Computed values

Within HSE06@PBE, Sr2CaMoO6 [I4/m] is found to have a calculated lowest direct bandgap of 4.260 eV. As measured, Sr2CaMoO6 (P21/c) has a band gap of 2.7 eV (powder, diffuse reflectance). Within PBE+D3, beta-GaS [P63/mmc] (+1.5% biaxial strain in the (0001) plane) is found to have a strain energy per atom of 3.586 meV atom⁻¹ and an average in-plane stress (σxx + σyy)/2 (tensile > 0) of 1.836 GPa. Within DFT (PBEsol), Ti2Ni2GeSi [P21/m] (+1% biaxial strain in the (010) plane) (remark: doubtful: the average over energy may be far from the value at the Fermi level itself, and can even change the other way) is found to have a density of electronic states g(E) within roughly 0.4 eV on either side of the Fermi level of 0.540 states/eV per atom. Within DFT (PBE), CsOs2O6 [Fd-3m] (+3% [001] uniaxial strain, lateral dimensions fixed) is found to have a ⟨dNN⟩ of 2.083 Å, a minimum first-shell coordination distance d_min of Cs of 3.211 Å and a maximum first-shell bond length around cesium of 3.317 Å. Within DFT (PBE), SrCaAl2O6 [P4/mmm] (-0.75% axial strain in the [001] direction) is found to have a density of electronic states g(E) within roughly 0.2 eV on either side of the Fermi level of 0.641 states/eV per atom, a strain energy per atom of 0.476 meV atom⁻¹ and a stress along the uniaxial loading direction (positive for tension) of -1.750 GPa. Within PET-MAD-S 1.6 (machine-learned potential), YAl2 [Fd-3m] (+0.5% biaxial strain in the (001) plane) (remark: without LO-TO splitting) is found to have a highest-frequency Γ mode without LO–TO splitting of 357 cm^-1. YScIn2N4 [I4/mmm] was studied in SevenNet-l3i5 (machine-learned potential), where its C44 equals 86.96 GPa. Within DFT (LDA), In3GaAs4 [R3m] (+1.6% (0001) biaxial strain) is found to have a strain energy per atom of 5.091 meV atom⁻¹ and an average in-plane stress (σxx + σyy)/2 (tensile > 0) of 1.933 GPa. Ta2Nb3C2N3 [Amm2] (+2.4% (001) biaxial strain) was studied in DFT (r2SCAN), where its V/N equals 11 A^3/atom. SbBN2 [P-6m2] was studied in DFT (LDA), where its density of electronic states g(E) within roughly 0.2 eV on either side of the Fermi level equals 0.396 states/eV per atom and its mean carrier speed at the Fermi energy equals 3.837 10⁵ m/s. Within DFT (r2SCAN), Pd5NiGe3 [Amm2] (-0.8% (001) biaxial strain) is found to have a maximum first-shell bond length around nickel of 2.389 Å and an ε⊥ (normal to the (001) plane) of 1.037 %. Within PET-OMat-S (machine-learned potential), Ti2TaNbO8 [Pm] (+0.8% biaxial strain in the (100) plane) is found to have a strain energy per atom of 1.226 meV atom⁻¹ and an average in-plane stress (σxx + σyy)/2 (tensile > 0) of 2.083 GPa. elemental potassium (K) [R-3m] was studied in DFT (PBEsol) (remark: doubtful: the k-mesh, or the interpolation on it, may be too coarse), where its density of electronic states g(E) within roughly 0.2 eV on either side of the Fermi level equals 0.799 states/eV per atom and its mean carrier speed at the Fermi energy equals 7.243 10⁵ m/s. Within DFT (r2SCAN), rock-salt vanadium(IV) carbide [Fm-3m] (biaxially strained by +2% in the (001) plane, cell otherwise fixed) (remark: without LO-TO splitting) is found to have a highest-frequency Γ mode without LO–TO splitting of 529 cm^-1. Within DFT (PBEsol), SrRuO3 [I4/mcm] (+0.5% biaxial strain in the (110) plane) is found to have a magnetization M of 0.3 μB/atom. Measurements on unstrained SrRuO3 (orthorhombic perovskite, Pnma) find a saturation moment per atom of 0.28 μB. sodium trifluorozincate (NaZnF3) [Pnma] was studied in DFT (PBE), where its V/N equals 12 A^3/atom. Experiment gives it a volume of 11.72 Å³/atom (293 K, diffraction). WMo3S5Se3 [Cm] (-0.75% (100) biaxial strain) was studied in PBE+D3(BJ), where its V/N equals 18 A^3/atom. divanadium pentoxide (V2O5) [C2/c] (using the Nb2O5 cell parameters) was studied in DFT (PBEsol), where its ⟨dNN⟩ equals 1.699 Å and its mean distance d_avg of the 6 nearest atoms from the V site equals 2.000 Å. rock-salt zinc monoxide [Fm-3m] was studied in SevenNet-l3i5 (machine-learned potential), where its highest phonon frequency at q = 0 for the cell used in the calculation equals 464.4 cm^-1. Within PET-OMAD-S (machine-learned potential), Ga3N2As [I-4m2] (-1.5% biaxial strain in the (100) plane) is found to have a strain energy per atom of 3.317 meV atom⁻¹ and an average in-plane stress (σxx + σyy)/2 (tensile > 0) of -2.435 GPa. BiCuSeO [P4/nmm] was studied in DFT (r2SCAN) (remark: without LO-TO splitting), where its highest-frequency Γ mode without LO–TO splitting equals 419 cm^-1. Within PET-MAD-S 1.6 (machine-learned potential), Ti3B2Si [P63/mmc] is found to have an E_f of -0.5 eV/atom. Eu2Sr3Sn2As6 [Pbam] was studied in PBE+U, where its V/N equals 29 A^3/atom. Within MACE-MPA-0 (machine-learned potential), SnGe [P63mc] (+2.4% uniaxial strain along [0001]) is found to have a strain energy per atom of 4.450 meV atom⁻¹ and a stress along the uniaxial loading direction (positive for tension) of 1.992 GPa. SnZnSeTe [P3m1] was studied in SevenNet-l3i5 (machine-learned potential), where its E_f equals -0.4 eV/atom. Within DFT (PBEsol), B3Sb2As [Imm2] is found to have a maximum first-shell bond length around boron of 2.271 Å. Within HSE06@PBE, Cs4MgAs2Cl12 [R-3m] (biaxially strained by +1% in the (10-10) plane, cell otherwise fixed) is found to have a calculated lowest direct bandgap of 4.194 eV. Within PBE0, 2H-PbI2 [P-3m1] is found to have a calculated bandgap of 3.5 eV. Experiment gives it a band gap of 2.3 eV (hexagonal, 300 K, direct). Within SCAN, Cu4In3AlO8 [P2/m] (under an applied pressure of 2 GPa) (remark: doubtful) is found to have a hole conductivity effective mass (directional harmonic mean) of 3.199 m_0. Pb4Zr2Sb2O13 [Imm2] was studied in DFT (PBEsol), where its me* equals 0.36 m_0. Within DFT (PBEsol), Zn3STe2 [P3m1] (remark: without LO-TO splitting) is found to have a highest-frequency Γ mode without LO–TO splitting of 300 cm^-1. Within SevenNet-0 (machine-learned potential), IrPt2PdSi4 [Pm] is found to have an E_f of -0.7 eV/atom.